Calculated properties

Q: What does GAM give for Hf substituting for Nb in TaNbC2 in P4/nmm (1 in 8)?
A: The density of states within about 0.4 eV of the Fermi level is 0.327 states/eV per atom.

Task: estimate the LDA result for L21 TiCo₂Al.
Answer: density of states within about 0.4 eV of the Fermi level 0.731 states/eV per atom, spin polarisation near the Fermi level 17.85 % and largest spin moment on one atom 0.405 μB
In the lab, TiCo2Al (Fm-3m) shows an ordered moment of 0.35 μB (for Co).

Task: estimate the MS-PBEl result for tetragonal Ba₃CaSr₂Fe₂O₁₂ in P4̄, no. 81 (remark: doubtful).
Answer: density of states within about 0.4 eV of the Fermi level 0.382 states/eV per atom and spin polarisation near the Fermi level -90.16 %

Q: What does r2SCAN give for cubic Rh₇Ni in Fm3̄m, no. 225?
A: The density of states within about 0.4 eV of the Fermi level is 1.169 states/eV per atom, the spin polarisation near the Fermi level is -7.78 % and the largest spin moment on one atom is 1.140 μB.

Task: estimate the AM05 result for neutral V_{Au} in trigonal Au₃Ag₇Al in P3, no. 143 (periodic cell with 33 atoms).
Answer: density of states within about 0.4 eV of the Fermi level 0.287 states/eV per atom

Task: estimate the PBEsol result for As substituting for Ge in Mg3PdAl3Ge2 in P-62m (8.33% As).
Answer: density of states within about 0.4 eV of the Fermi level 0.225 states/eV per atom

Task: estimate the r2SCAN result for Fe_{Co} in tetragonal HfRhCoIn in I4̄m2, no. 119 (1/8 substitution).
Answer: density of states within about 0.4 eV of the Fermi level 0.351 states/eV per atom, net spin moment of the cell 0.051 μB, largest spin moment on one atom 2.059 μB and spin polarisation near the Fermi level -11.47 %

Q: What does PBEsol give for neutral Nᵢ in rhombohedral Ti₃Nb₂Al₂C₃ in R3̄m, no. 166 (periodic cell with 40 atoms)?
A: The density of states within about 0.4 eV of the Fermi level is 0.398 states/eV per atom.